formula & symmetry & system & method & atomic volume [Å3/atom] & lab value \\
\hline
rhombohedral CuNi₂Co & R3m, No. 160 & uniaxial [11-20] strain of +2.4% & PET-OMat-S (machine-learned potential) & 11 & - \\
tetragonal ordered Sc₀.₅Al₀.₅N & P4/mmm, No. 123 & - & PET-OMAD-S+D3(BJ) (machine-learned potential) & 10 & - \\
hexagonal TaN & P-62m, No. 189 & - & PW91 & 12 & volume = 11.34 Å³/atom (diffraction) \\
orthorhombic Te₂V₂O₉ & Fdd2, No. 43 & ε_biax = +1% in the (001) plane & PET-MAD-S 1.6 (machine-learned potential) & 13 & unstrained Te2V2O9 (Fdd2): volume = 13.21 Å³/atom (diffraction) \\
Al8Se5S3 & P3m1 & - & PET-OMat-S+D3(BJ) (machine-learned potential) & 23 & - \\
rhombohedral Sn₂Ge₂SSe₃ & R-3m, No. 166 & - & PBE & 25 & - \\
rhombohedral GaAgNi₈Zr₂ & R3m, No. 160 & - & PBE & 13 & - \\
LaZn & Pm-3m & - & PBEsol & 25 & volume = 26.37 Å³/atom (diffraction) \\
monoclinic ordered Sn₀.₅Si₀.₅O₂ & P2, No. 3 & uniaxial [010] strain of +1% & PET-OMat-S (machine-learned potential) & 15 & - \\
thiospinel In₂FeS₄ & - & - & r2SCAN & 21 & - \\
ZnCdSe2 & P3m1 & - & PBEsol & 25 & - \\
tetragonal ordered Hf₀.₂₅Zr₀.₇₅C & P4/mmm, No. 123 & ε_biax = -1% in the (001) plane & PET-MAD-S 1.6 (machine-learned potential) & 13 & - \\
trigonal ordered In₀.₅Ga₀.₅N & P3m1, No. 156 & uniaxial [11-20] strain of -3% & PBEsol & 13 & - \\
trigonal MgB₂Br₈ & P-3m1, No. 164 & - & PBE+D3(BJ) & 30 & - \\
cubic GaSb₃N₄ & P-43m, No. 215 & - & PET-OMAD-S (machine-learned potential) & 17 & - \\
orthorhombic NiIrGe₂ & Pmn2₁, No. 31 & ε_biax = +1% in the (001) plane & PBE & 15 & - \\
anatase TiO₂ & - & - & LDA & 11 & volume = 11.37 Å³/atom (298 K, diffraction) \\
monoclinic Co₂PtPdO₄ & C2/m, No. 12 & - & PBE & 11 & - \\
rhombohedral HgPbSTe & R3m, No. 160 & - & PET-OMAD-S (machine-learned potential) & 33 & - \\
orthorhombic IrRu₃ & Pmm2, No. 25 & ε_biax = -0.75% in the (010) plane & r2SCAN & 14 & - \\
1T-HfSe2 & P-3m1 & at 1 GPa & PBE+D3(BJ) & 24 & - \\
tetragonal ZnPb₂Te₃ & I4/mmm, No. 139 & - & PBE & 32 & - \\
cubic MgAg₂Sc & Fm-3m, No. 225 & ε_biax = -2.4% in the (110) plane & PBE & 19 & - \\
cubic BaTiO3 & Pm-3m & -3% biaxial strain in the (001) plane & PBEsol & 12 & unstrained BaTiO3 (Pm-3m): volume = 12.86 Å³/atom (diffraction) \\
orthorhombic ordered In₀.₈Ga₀.₂P & Imm2, No. 44 & uniaxial [001] strain of -2.4% & MACE-MPA-0 (machine-learned potential) & 25 & - \\
orthorhombic PbSnO₃ & Amm2, No. 38 & - & PBEsol & 14 & PbSnO3 (Fd-3m): volume = 15.39 Å³/atom (diffraction) \\
InGa3P2As2 & Pmm2 & - & PBEsol & 23 & - \\
β-BeO & - & - & r2SCAN & 7 & volume = 6.97 Å³/atom (diffraction) \\
FePtPd2 & Fm-3m & at 2 GPa & PBEsol & 14 & - \\
rhombohedral RuCo & R-3m, No. 166 & - & PBEsol & 12 & - \\
rhombohedral ordered Sc₀.₈In₀.₂N & R-3m, No. 166 & - & BLYP & 12 & - \\
hexagonal NiSi & P6₃/mmc, No. 194 & - & GFN1-xTB (tight binding) & 14 & NiSi (Pnma): volume = 12.15 Å³/atom (diffraction) \\